Calculated properties

DFT (PBE) predicts that orthorhombic TiSi2O6 in C222, no. 21 (-1% biaxial strain in the (001) plane) has an elastic strain energy of 1.222 meV per atom and a mean in-plane stress (negative in compression) of -1.087 GPa.
RPBE+SOC predicts that tetragonal SnScSe2I in I-4m2, no. 119 has an average volume per atom of 35.6 A^3/atom.
WC gives trigonal iron cobalt nickel silicide (Fe3Co4Ni2Si3) in P-3m1, no. 164 (remark: doubtful: the average over energy may be far from the value at the Fermi level itself, and can even change the other way) a N(E) within ~0.4 eV of EF of 0.917 states/eV per atom.
DFT (PBE) gives trigonal Al3NSb2 in P3m1, no. 156 (-1.2% biaxial strain in the (0001) plane) a unit-cell edge length a of 3.926 Å, a cell length c of 10.15 Å, a density of 4.149 g cm⁻³, a mean nearest-neighbour distance of 2.301 Å, a smallest first-neighbour distance of nitrogen of 1.873 Å and a longest N–neighbour distance in the first coordination sphere of 1.873 Å.
DFT (PBE) predicts that monoclinic LiPSe2 in Cc, no. 9 (on the lattice of LiAsSe2) has a computed VBM–CBM gap of 1.05 eV.
DFT (PBEsol) predicts that trigonal gallium indium nitride (GaIn2N3) in P3m1, no. 156 has a ΔHf of -0.13 eV atom⁻¹.
PET-OMat-S (machine-learned potential) gives orthorhombic Pd3Pt3GeSi2 in Amm2, no. 38 (-1.2% biaxial strain in the (001) plane) an average volume per atom of 15.1 A^3/atom.
DFT (PBE) predicts that Ir2TlPb2 in P-3m1 has a density of states at the Fermi level of 0.336 states/eV per atom.
DFT (PBE) predicts that IrCo2NiGe2 in P-4m2 (on the lattice of IrPd2NiGe2) has a mean nearest-neighbour distance of 2.541 Å and an average of the 13 shortest interatomic distances from the Co site of 2.935 Å.
revPBE gives orthorhombic SnCsClI2 in Pmmm, no. 47 (-1% uniaxial strain along [010]) a CBM effective mass of 0.80 m_0.
MACE-MPA-0 (machine-learned potential) gives In6NP3Sb2 in P3m1 (remark: without LO-TO splitting) a maximum zone-center phonon frequency (no LO-TO splitting) of 518 cm-1.
DFT (PBE) predicts that ScVSi2 in Pmma has a unit-cell edge length a of 4.165 Å, a cell length b of 7.074 Å, a cell length c of 4.148 Å, a density of 4.132 g cm⁻³, a mean nearest-neighbour distance of 2.602 Å and a smallest first-neighbour distance of vanadium of 2.551 Å.
HSE06 hybrid DFT predicts that anatase-type tin(IV) oxide (on the lattice of ZrO2) has a computed lowest direct band-gap energy E_dir of 3.188 eV. Experiment gives unstrained SnO2 (P42/mnm) a band gap of 3.6 eV (bulk).
r2SCAN+D3(BJ) predicts that rhombohedral ordered Ga0.25Al0.75As0.25Sb0.75 in R3m, no. 160 has a computed VBM–CBM gap of 0.46 eV.
RPBE gives TiGeO4 in Cmmm (on the lattice of SnGeO4) a computed VBM–CBM gap of 0.84 eV.
DFT (PBEsol) gives tetragonal sodium indium rhenium oxide (NaInRe2O8) in I-4, no. 82 (on the lattice of NaAuRe2O8) a computed VBM–CBM gap of 0.52 eV.
DFT (PBE) predicts that M'-yttrium orthotantalate in P2/c, no. 13 (-2.4% biaxial strain in the (001) plane, other dimensions held) (remark: doubtful) has an elastic strain energy of 15.51 meV per atom.
DFT (PBEsol) gives orthorhombic ordered W0.6Mo0.4Si2 in Fmmm, no. 69 (+4.5% uniaxial strain along [100]) a N(E) within ~0.4 eV of EF of 0.124 states/eV per atom, an elastic strain energy of 34.77 meV per atom and an applied uniaxial stress (σ > 0 for tension) of 17.86 GPa.
DFT (PBE) gives rutile iron difluoride a max. atomic spin moment ms of 3.589 μB. As measured, FeF2 (P42/mnm) has an ordered moment of 4 μB (for Fe, 23 K).
DFT (PBE) gives monoclinic intermetallic RuCo2Cu in Cm, no. 8 (-1.5% biaxial strain in the (100) plane) an average volume per atom of 11.8 A^3/atom.
DFT (PBE) gives monoclinic ordered Sc0.6In0.4N in C2/m, no. 12 (+1% uniaxial strain along [001]) (remark: doubtful: the differences between the cells may be largely numerical noise or rounding) a direction-averaged hole mass mh (harmonic mean) of 0.505 m_0.
DFT (PBE) gives cubic indium aluminum oxide (InAlO3) in Pm-3m, no. 221 (at 6 GPa) an average volume per atom of 9.9 A^3/atom.
DFT (PBEsol) gives Ag2CuAl in P4/mmm a N(E) within ~0.2 eV of EF of 0.285 states/eV per atom and an average Fermi velocity of 11.03 10⁵ m/s.
SevenNet-l3i5 (machine-learned potential) predicts that orthorhombic NiTiSi in Pnma, no. 62 has an average volume per atom of 13.2 A^3/atom. Measurements on it find a volume of 13.19 Å³/atom (diffraction).